Calculated properties

At the DFT-r2SCAN level, Zr6MnSn2 (P-62m) (at 2 GPa) shows a volume change of -1.721 %.
In experiments on UFe4Al8 (I4/mmm), the ordered moment is 1.08 μB (single crystal, for Fe, 4.2 K, single-crystal neutron diffraction). According to DFT-HSE06, UFe4Al8 (I4/mmm, no. 139) has an electronic density of states near the Fermi level (within about 0.4 eV) of 0.373 states/eV per atom, a spin polarization near the Fermi level of -24.64 % and a maximum spin magnetic moment on a single atom of 2.472 μ_B.
At the HSE12s level, Nd2ScNO3 (I4mm) shows a calculated band gap of 2.59 eV.
According to DFT-r2SCAN, SrPtNi4 (P-6m2, no. 187) has a heat of formation of -0.14 eV atom⁻¹.
At the G0W0+BSE level, C10HgMn2O10 (P-1, no. 2) shows a binding energy E_bind of the lowest momentum-direct exciton of 1.194 eV, an optical gap (lowest bright exciton) of 3.768 eV and a real part of the complex refractive index at 589 nm with excitonic effects of 2.032.
According to PET-OMAD-S+D3(BJ) (machine-learned potential), C10H9NO2 (P21, no. 4) has a lowest optical phonon frequency at Γ (imaginary shown as negative) of -126.6 1/cm.
According to DFT-r2SCAN, BaTl2Se2O8 (R-3m, no. 166) has a volume of 17.0 Å³/atom.
According to DFT-HSE06, BaYAlO4 (I4mm) has a calculated band gap of 4.60 eV.
At the HLE16 level, Ga4AlAs3Sb2 (Imm2) shows a calculated band gap of 0.37 eV.
At the DFT-HSE06 level, YScTl2Te4 (P2/m) shows a calculated band gap of 0.80 eV.
According to DFT-PBEsol, AlSiGe2C3N (Pm) has a calculated band gap of 2.01 eV.
According to non-SCC DFTB+LJ (tight binding), C24H22N2O4 (P-1) has a calculated band gap of 2.38 eV.
According to N12, BaMgAg2Al (C2, no. 5) (remark: doubtful: it includes the strain energy of another functional's geometry) has an energy relative to the I-4m2 ordering of 0.007 meV per atom.
According to MACE-MPA-0 (machine-learned potential), Y3Ni4Ge4 (Immm, no. 71) has a G_H of 68.39 GPa, a Young's modulus (Voigt–Reuss–Hill average) of 170.6 GPa, a Voigt-Reuss-Hill Poisson ratio ν_VRH of 0.247, a longitudinal sound speed in the polycrystalline material of 5.399 km s⁻¹, a polycrystalline transverse sound velocity of 3.129 km s⁻¹ and a θ_D from the mean sound velocity of 401.2 K.
At the HSEsol level, TaS2 (Fmm2, no. 42) (relaxed from Cmm2) shows an electronic density of states near the Fermi level (within about 0.4 eV) of 0.527 states/eV per atom.
Experimentally, CuGaO2 (R-3m) has a volume of 11.32 Å³/atom (diffraction). At the MACE-MPA-0 (machine-learned potential) level, 2H delafossite CuGaO2 shows a volume of 11.5 Å³/atom.
At the DFT-HSE06 level, MgCd2SSe2 (Cm, no. 8) shows a volume of 26.8 Å³/atom.
In experiments on unstrained YN (Fm-3m), the smallest direct gap is 1.45 eV (powder, optical absorption edge). At the revTPSS level, B1 YN (biaxial ε_∥ = -1.5%, (111) plane) (remark: doubtful: the gap is so narrow that the bands may be crossed or inverted) shows a calculated E_g^dir of 0.447 eV.
At the PET-OMat-S (machine-learned potential) level, Sr2AuCuP2 (P-6m2, no. 187) (same cell size and shape as Sr2NiCuP2) shows a C44 of 42.39 GPa, a Voigt-Reuss-Hill Poisson ratio ν_VRH of 0.287, a longitudinal sound speed in the polycrystalline material of 4.899 km s⁻¹, a polycrystalline transverse sound velocity of 2.677 km s⁻¹ and a θ_D from the mean sound velocity of 324.6 K.
At the SevenNet-l3i5 (machine-learned potential) level, MnCu14Ge (P4/mmm) shows a G_H of 31.63 GPa, a Young's modulus (Voigt–Reuss–Hill average) of 88.42 GPa, a C11 of 203.0 GPa, a C12 of 99.63 GPa, a C13 of 132.2 GPa and a C33 of 163.3 GPa.
At the MACE-MPA-0 (machine-learned potential) level, Zn4InAlO7 (P63/mmc, no. 194) (remark: without LO-TO splitting) shows an ω_max(Γ) of 603 1/cm.
At the MVS level, VSCl (C2/m, no. 12) shows an electronic density of states near the Fermi level (within about 0.2 eV) of 0.664 states/eV per atom.
At the rVV10 level, CuMoO4 (C2/c, no. 15) shows a cell parameter a of 6.561 Å, a unit-cell edge length b of 12.67 Å, a unit cell dimension c of 4.770 Å, a mass per unit volume of 5.097 g/cm³, an avg. NN distance r_NN of 1.848 Å and a β (conventional cell) of 132.7 °.
According to rSCAN, BaNbF6 (Fm-3m, no. 225) (same cell size and shape as SrNbF6) has a calculated band gap of 0.00 eV.